First-principles data

* Ti₃GeC₂ MAX phase: HSE06+D3 V/N 12 Å3/atom
* La₄InSbS₉ (space group #92): DFT-PBE V/N 26 Å3/atom [measured: volume = 24.90 Å³/atom (293 K, diffraction)]
* skutterudite iridium triarsenide: r2SCAN+D3 V/N 19 Å3/atom [measured: volume = 18.97 Å³/atom (diffraction)]
* tiemannite (mercuric selenide): DFT-r2SCAN V/N 30 Å3/atom [measured: volume = 27.98 Å³/atom (diffraction)]
* α-tungsten monoboride: DFT-PBE V/N 10 Å3/atom [measured: volume = 10.27 Å³/atom (diffraction)]
* omeiite (OsAs₂): r2SCAN+D4 V/N 17 Å3/atom [measured: volume = 16.82 Å³/atom (diffraction)]
* Th3P4-type La₃Se₄: vdW-DF-cx V/N 26 Å3/atom [measured: volume = 26.45 Å³/atom (diffraction)]
* beryl (Be₃Al₂Si₆O₁₈): r2SCAN+D3 V/N 12 Å3/atom [measured: volume = 11.64 Å³/atom (diffraction)]